PBEsol gives TaW [Cmmm] (-4.5% uniaxial strain parallel to [010]) (remark: without LO-TO splitting) a top optical phonon of 199 cm-1.
r2SCAN+rVV10 predicts that PbGe3S4 [Pm] (same cell size and shape as PbGe3Se4) has a mean electron mass of 0.39 m_e.
PBE+D3(BJ) predicts that GaB5N4P2 [Amm2] (at 4.5 GPa) has a volume of 11 Å³/atom.
PBEsol gives Sr2TiFeO6 [P4/mmm] a lattice constant a of 3.860 Å, a lattice constant c of 7.587 Å, a density of 5.506 g/cm³ and a mean distance to the nearest neighbour of 2.052 Å.
LDA predicts that alpha-berlinite (aluminum phosphate) (+2% (0001) biaxial strain, out-of-plane dimension fixed) has a mean electron mass of 0.53 m_e.
PBEsol predicts that TaNb2C3 [Cm] (same cell size and shape as TaNb2N3) has a density of states within about 0.2 eV of the Fermi level of 0.723 states/eV per atom.
PBE+D3(BJ) predicts that HfSSe [P3m1] has an elastic constant C13 of 8.74 GPa, an elastic constant C33 of 44.51 GPa, an elastic constant C44 of 12.87 GPa and a Poisson's ratio (Hill average) of 0.210.
PBE0 predicts that CuAlCr4S8 [F-43m] has a largest spin moment on one atom of 2.827 μB. As measured, it has an ordered moment of 2.2 μB (for Cr, 2 K, powder neutron diffraction).
HSE06 predicts that RbFeTe2 [C2/c] has a net moment of 0.0 μB/atom.
MACE-MPA-0 (machine-learned potential) predicts that tetragonal perovskite potassium niobate (+1.5% (001) biaxial strain) has a volume of 14 Å³/atom. Experimentally, unstrained KNbO3 (P4mm) has a volume of 12.98 Å³/atom (diffraction).
PET-OMat-S (machine-learned potential) gives ZrTiO4 (zirconium titanate) [P2_1/m] (at 5 GPa) a volume of 11 Å³/atom.
r2SCAN predicts that Sn3GeSi2 [Imm2] (remark: doubtful) has a density of states within about 0.2 eV of the Fermi level of 0.032 states/eV per atom.